DFT results

formula	space group	case	functional	volume [Å³ per atom]	expt.
Ba3Ti2SnO9	No. 65	-	rigid-ion Morse (force field)	13.2	-
Hf2SSeTe2	No. 156	-	rev-vdW-DF2	26.3	-
ScBi2GaO6	No. 146	-	PET-OMat-S (machine-learned potential)	13.3	-
spinel Si3N4	-	-	LDA	8.2	Si3N4 (P63/m): volume = 10.42 Å³/atom (diffraction)
ordered Sn0.25Ge0.75	No. 187	under biaxial strain of +2% in the (0001) plane	PBEsol	26.5	-
InGaAlN3	No. 156	under biaxial strain of -1.5% in the (11-20) plane	PBE	10.2	-
BaAgBi	P63/mmc	at 0.5 GPa	optB88-vdW	33.8	BaAgBi (P63/mmc) at ambient pressure: volume = 32.17 Å³/atom (293 K, diffraction)
CdHgSe2	P-4m2	-	LDA	27.8	-
Pb2Cd2SnTe5	No. 160	under biaxial strain of +0.75% in the (0001) plane	PET-OMat-S (machine-learned potential)	32.5	-
LaScSi2O7	C2	-3% biaxial strain in the (001) plane	PBE	12.7	-
CdHgTe2	P3m1	at 1 GPa	PBEsol	33.7	-
YAu2	No. 139	-	r2SCAN	20.9	-
HfZr2TiO8	No. 65	-	PET-MAD-S 1.6 (machine-learned potential)	12.2	-
Li2GeO3	No. 36	-	r2SCAN	10.6	volume = 10.66 Å³/atom (diffraction)
MoCu	No. 166	-	EAM (force field)	15.2	-
Cd3BiNAs2	No. 187	4.5 GPa	r2SCAN	24.8	-
KScO2	No. 166	-	LDA	12.9	-
TaW5Mo2	No. 6	under biaxial strain of -2% in the (010) plane	PBEsol	15.5	-
In2GaSb3	No. 44	-	rev-vdW-DF2	34.3	-
BiSbTe3	No. 9	1 GPa	PBE	33.9	-
Ca2MgZn3O6	No. 146	under biaxial strain of -3% in the (0001) plane	SevenNet-0 (machine-learned potential)	13.6	-
CdMgSSe	No. 156	-	CHGNet 0.3.0 (machine-learned potential)	26.6	-
alpha-Al	-	-	PBEsol	16.2	volume = 16.41 Å³/atom (diffraction)
Li2O	No. 224	-	LDA	11.3	Li2O (Fm-3m): volume = 8.23 Å³/atom (diffraction)
ZrSiO4	P-421m	-	r2SCAN+D3(BJ)-ATM	10.1	ZrSiO4 (I41/amd): volume = 10.90 Å³/atom (diffraction)
TiO2	No. 152	-	GFN1-xTB (tight binding)	17.0	TiO2 (P42/mnm): volume = 10.41 Å³/atom (diffraction)
PbMg3S4	R3m	at 3 GPa	MACE-MPA-0 (machine-learned potential)	24.5	-
La2AgZn	No. 123	-	BLYP	28.6	-
MgGeSi2As4	No. 82	-	PBEsol	23.1	-
ordered Si0.5Ge0.5	No. 69	-	PBEsol	22.7	-
Nb	Im-3m	-	GFN1-xTB (tight binding)	19.1	volume = 18.07 Å³/atom (diffraction)
MgGeN2	P3m1	-	PW91	12.6	-